First-principles data

compound & symmetry & case & functional & calculated electronic band gap [eV] & measured \\
\hline
MoWS2Te2 & P-6m2 & +1.5% biaxial strain in the (0001) plane & mBJ & 0.00 & - \\
tetragonal LaNbO$_4$ & P$\bar{4}$m2, #115 & - & HSE06@PBE & 3.43 & LaNbO4 (monoclinic fergusonite, C2/c): band gap 4.35 eV (powder, UV-vis diffuse reflectance) \\
cubic In$_3$GaN$_4$ & P$\bar{4}$3m, #215 & - & HSEsol & 0.96 & - \\
hexagonal SrMg$_3$ & P6$_3$/mmc, #194 & (0001) biaxial strain, ε = +2.25% & LAK & 0.00 & - \\
monoclinic Al$_4$GaP$_4$Sb & Cm, #8 & (001) biaxial strain, ε = -4.5% & PBEsol & 0.00 & - \\
Ti2W2AlC3 & P3m1 & - & r2SCAN & 0.00 & - \\
cubic BaTiO$_3$ & Pm$\bar{3}$m, #221 & shear strain of +3.6% between the [001] and [110] directions & GW (G0W0@LDA) & 2.91 & unstrained BaTiO3 (Pm-3m): band gap 3.41 eV (thermal gap from high-temperature equilibrium conductivity (above 600 C), conductivity minimum vs PO2) \\
tetragonal ZrSn$_2$GeO$_8$ & I$\bar{4}$, #82 & - & HSE06@PBE & 3.48 & - \\